PET-OMat-S (machine-learned potential) gives Cu2GaBiSe4 [I-4] a volume of 25.4 Å³ per atom.
r2SCAN gives LiMnVF$_6$ [P4$_2$nm] ((110) biaxial strain, ε = -1.5%) a volume of 11.2 Å³ per atom. In experiments on unstrained LiMnVF6 (P42nm), the volume is 11.72 Å³/atom (293 K, diffraction).